K4ZnAs2 (R-3m): theory against experiment

Lattice constant c. Calculations give 27.14 Å with PBE, 26.86 Å with r2SCAN and 26.72 Å with PBEsol. In the lab it is 26.866 Å (293 K, diffraction).

Lattice constant a. Calculations give 5.688 Å with PBEsol, 5.735 Å with r2SCAN and 5.789 Å with PBE. Experiment gives 5.753 Å (293 K, diffraction) and 5.753 Å (293 K, diffraction structure refinement).

Volume. Calculations give 37.58 Å³/atom with PET-OMat-S (machine-learned potential), 35.65 Å³/atom with r2SCAN+rVV10, 36.44 Å³/atom with revTPSS, 37.1 Å³/atom with HSE06, 33.56 Å³/atom with LDA, 35.51 Å³/atom with PET-OMAD-S (machine-learned potential), 36.22 Å³/atom with PET-MAD-S 1.6 (machine-learned potential), 36.43 Å³/atom with r2SCAN, 36.44 Å³/atom with rev-vdW-DF2, 37.5 Å³/atom with PBE, 38.26 Å³/atom with revPBE, 33.12 Å³/atom with PET-OMAD-S+D3(BJ) (machine-learned potential), 36.43 Å³/atom with r2SCANh and 35.64 Å³/atom with PBEsol. In the lab it is 36.67 Å³/atom (293 K, diffraction).